{"formula": "B2 IrAl", "sg": "Pm-3m", "xc": "BLYP", "formation energy [eV per atom]": -1.03, "measured": "formation enthalpy = -185 kJ/mol, or -0.961 eV per atom (give or take 0.018, by direct synthesis calorimetry)"}
{"formula": "Ga4Sb3P", "sg": "P-43m, No. 215", "xc": "PBEsol", "lattice constant a [Å]": 5.942, "density [g/cm³]": 5.344, "mean distance to the nearest neighbour [Å]": 2.501}
{"formula": "Sn3C2Ge", "sg": "I-4m2", "case": "+2% uniaxial strain along [110], other dimensions held", "xc": "PBEsol", "energy relative to the unstrained cell [meV/atom]": 3.110, "uniaxial stress, positive in tension [GPa]": 2.876}
{"formula": "Sn2Cu3Ni2Co", "sg": "Pm, No. 6", "case": "+3% uniaxial strain along [100]", "xc": "LDA", "volume [Å³ per atom]": 12.8}
{"formula": "CaO", "xc": "TPSS", "volume [Å³ per atom]": 14.0, "measured": "volume = 13.92 Å³/atom (300 K, diffraction)"}
{"formula": "Sc3Al2BN6", "sg": "P3m1", "xc": "PBE", "hole mass (harmonic mean over directions) [m_e]": 1.797}
{"formula": "B6N5Sb", "sg": "Amm2, No. 38", "xc": "PET-OMAD-S (machine-learned potential)", "remark": "doubtful: it includes the strain energy of another functional's geometry", "formation energy [eV per atom]": -0.35}
{"formula": "demicheleite-(Br) (BiSBr)", "case": "+2.25% uniaxial strain along [010]", "xc": "PBE+D3(BJ)", "mean electron effective mass [electron masses]": 0.39}
{"formula": "NiCoO2", "sg": "P2/m, No. 10", "case": "+2.4% biaxial strain in the (001) plane", "xc": "rigid-ion Morse (force field)", "remark": "doubtful: it relaxed to a cell whose proportions differ from the given one's by over 8%", "volume [Å³ per atom]": 9.7}
{"formula": "NbZrN2", "sg": "P3m1, No. 156", "xc": "PET-OMAD-S (machine-learned potential)", "elastic constant C44 [GPa]": 185.8, "Poisson's ratio (Hill average)": 0.288, "longitudinal speed of sound in a polycrystal [km/s]": 7.374, "transverse speed of sound in a polycrystal [km/s]": 4.026, "elastic Debye temperature [K]": 599.0}
{"formula": "Sn3Mg2O5", "sg": "R3m, No. 160", "xc": "PBE", "formation energy [eV per atom]": -1.57}
{"formula": "PtRu3", "sg": "Imm2, No. 44", "case": "+2.25% biaxial strain in the (001) plane, other dimensions held", "xc": "PBEsol", "density of states within about 0.2 eV of the Fermi level [states/eV per atom]": 1.158, "mean Fermi velocity [10⁵ m/s]": 3.714, "energy relative to the unstrained cell [meV/atom]": 31.96, "mean in-plane stress, positive in tension [GPa]": 15.72}
{"formula": "Pd3MnCs4F12", "sg": "R-3m, No. 166", "xc": "r2SCAN", "largest spin moment on one atom [μB]": 4.420}
{"formula": "HfMoCSi", "sg": "R3m", "xc": "PBE", "density of states within about 0.2 eV of the Fermi level [states/eV per atom]": 0.406, "mean Fermi velocity [10⁵ m/s]": 3.693}
{"formula": "Ga4PAs3", "sg": "Amm2", "xc": "GFN1-xTB (tight binding)", "elastic Debye temperature [K]": 293.6}
{"formula": "PdSb2", "sg": "C2/c, No. 15", "xc": "optB88-vdW", "remark": "doubtful: so small a gap may close between the k-points", "theoretical band gap [eV]": 0.10, "measured": "PdSb2 (Pa-3): band gap = 0 eV (a metal, no gap)"}